Computed values

BiLiSe2 (Fdd2, No. 43)
functional: r2SCAN+rVV10
theoretical density: 6.43 g/cm^3
E_compound − E_competing phases: 27 meV/atom
crystal binding energy relative to isolated atoms: 3.19 eV per atom

Ca3HgTe (P4/nmm, No. 129)
functional: a learned potential, which relaxed it where DFT didn't
MLIP-relaxed volume: 31.60 Å^3/atom
formation energy from geometry optimization with a machine learning interatomic potential alone: -0.913 eV per atom
ML-predicted energy above hull at the ML-relaxed geometry: 114 meV/atom

LiRbS (P4/nmm, No. 129)
functional: LDA
1/α at 30.4 nm (TDDFT): 62.6 nm
1/α at 58.4 nm (TDDFT): 13.3 nm
reflectance at a wavelength of 30.4 nm from time-dependent density functional theory: 0.35 %
reflectance at a wavelength of 58.4 nm from time-dependent density functional theory: 3.9 %
absorption length ratio L_abs(30.4 nm)/L_abs(58.4 nm): 4.7

lithium niobate-type magnesium titanate
functional: HSE06
calculated direct band gap: 5.32 eV
measured: MgTiO3 (R-3): band gap = 3.7 eV (298 K)

PbS4Sb2 (R-3m, No. 166)
functional: HSE06
calculated energy gap: 1.13 eV
measured: PbS4Sb2 (zinkenite, orthorhombic): band gap = 1.38 eV (77 K, photoconductivity spectra)

CPbTh3 (Pm-3m, No. 221), wavelength: 450, thickness: 10
functional: PBEsol, from the optical spectrum
plasma frequency of the conduction electrons: 4.62 eV

I2PY2 (P-3m1, No. 164)
functional: r2SCAN+rVV10
magnetization M: 0.00 Bohr magnetons per atom

CaCl6LaLi (P3, No. 143)
functional: r2SCAN+rVV10
volume: 22.4 Å^3/atom

silver aluminum sulfide (AgAlS2) (P-4m2, No. 115)
functional: r²SCAN
magnetization M: 0.00 Bohr magnetons per atom

H2NiTa (Cmcm, No. 63)
functional: r²SCAN
theoretical density: 11.96 g/cm^3
crystal binding energy relative to isolated atoms: 4.48 eV per atom
density of states at the Fermi level: 0.30 per eV per atom

BaBi2Pd2 (P4/nmm, No. 129)
functional: r2SCAN+rVV10
theoretical density: 9.79 g/cm^3
E_compound − E_competing phases: -52 meV/atom
crystal binding energy relative to isolated atoms: 3.94 eV per atom
density of states at the Fermi level: 0.53 per eV per atom

AlAuZn (F-43m, No. 216)
functional: r²SCAN
optical transmission window width above the lowest-energy plasmon: 0.00 eV
width of the spectral range with hyperbolic behavior: 0.00 eV
chroma in the L*a*b* color space: 25
lightness index L*: 94
colour coordinate a*: -7
b* color value (+ yellow, − blue): 24

CdF6Pb (R-3, No. 148)
functional: HSE06, on the structure from r2SCAN
ion-clamped dielectric constant from the HSE06 hybrid functional: 2.38

AlBMgO4 (Pnma, No. 62)
functional: HSE06
volume: 8.6 Å^3/atom
measured: volume = 8.66 Å³/atom (diffraction)

KSb3Se8Sm2 (Pnma, No. 62)
functional: r2SCAN+rVV10
lowest optical phonon frequency: -21 cm^-1
maximum zone-center phonon frequency with LO-TO splitting: 225 cm^-1

InNTi2 MAX phase
functional: r2SCAN+rVV10
theoretical density: 6.58 g/cm^3
E_compound − E_competing phases: -54 meV/atom
crystal binding energy relative to isolated atoms: 5.58 eV per atom
density of states at the Fermi level: 0.53 per eV per atom
measured: density = 6.54 g/cm³ (hexagonal, X-ray density)

CsNaS (P4/nmm, No. 129)
functional: r2SCAN, of the electrons alone, at long wavelengths
optical birefringence: 0.004
n: 1.897

CoKTe2 (P-3m1, No. 164), element: Te
functional: a learned potential, harmonic, on a structure that the potential relaxed and DFT didn't
frequency of the softest zone-centre optic mode with a machine-learning interatomic potential (negative when imaginary): 98 cm^-1
ML-potential frequency of the top Gamma-point phonon excluding the LO shift: 236 cm^-1
minimum phonon frequency over cell-doubling q-points with a machine-learned interatomic potential (negative values denote imaginary frequencies): 33 cm^-1
MLIP minimum phonon frequency ω_min (negative if imaginary, otherwise 0): 0 cm^-1
upper limit of the phonon spectrum predicted by an ML potential: 242 cm^-1
⟨ωph⟩ (ML potential): 142 cm^-1

DyO6Pb2Ta (R3, No. 146)
functional: r2SCAN, at 0 K, by one route
spontaneous polarization Ps: 62.7 μC cm⁻²

CuFeGa2Te4 (P3m1)
functional: r2SCAN+rVV10
volume: 27.8 Å^3/atom

BaSn3Zn (I4mm, No. 107)
functional: r2SCAN, from the optical spectrum
plasma frequency of the conduction electrons: 5.71 eV

Cl3Na4PZn (P-3m1, No. 164)
functional: r2SCAN+rVV10 with independent particles and HSE06's gap, where absorption reaches 1 per μm
remark: by direct transitions alone, 0.07 eV above the indirect gap
photon energy at α = 1 × 10⁴ cm⁻¹: 2.41 eV

LiOs2Be7Si2 (P3m1)
functional: r²SCAN
volume: 9.7 Å^3/atom

NaNb2S4 (Pmm2, No. 25)
functional: r2SCAN+rVV10
theoretical density: 3.98 g/cm^3
E_compound − E_competing phases: 16 meV/atom
crystal binding energy relative to isolated atoms: 5.25 eV per atom
density of states at the Fermi level: 0.38 per eV per atom

AsLiTi (Pnma, No. 62)
functional: r²SCAN
volume: 14.8 Å^3/atom

La3Pd4Si4 (Immm)
functional: r²SCAN
theoretical density: 7.02 g/cm^3
E_compound − E_competing phases: 0 meV/atom
crystal binding energy relative to isolated atoms: 5.25 eV per atom
density of states at the Fermi level: 0.68 per eV per atom

Na2Li2MgP2 (R-3m)
functional: r2SCAN+rVV10
volume: 17.6 Å^3/atom

zinc-blende GeSi (F-43m)
functional: r2SCAN, of the electrons alone, at long wavelengths
optical birefringence: 0.000
n: 3.587

GaInO3 (R3c, No. 161)
functional: HSE06
calculated energy gap: 3.43 eV
measured: GaInO3 (β-Ga2O3 type, C2/m): band gap = 3.3 eV (approximate)

BiCaK (Pnma, No. 62), temperature: 300
functional: Boltzmann equation in PET-MAD (on a structure that the potential relaxed and DFT didn't)
phonon MFP at 50% of cumulative κL at room temperature from the Boltzmann transport equation with an MLIP: 31.8 nm

ThTiBr4Cl4 (C2)
functional: r2SCAN+rVV10
calculated Kane energy EP of the lowest direct interband transition: 0.25 eV

BaAg2CuSe3 (P21/m)
functional: r²SCAN
theoretical density: 6.65 g/cm^3
E_compound − E_competing phases: 92 meV/atom
crystal binding energy relative to isolated atoms: 3.46 eV per atom
density of states at the Fermi level: 0.10 per eV per atom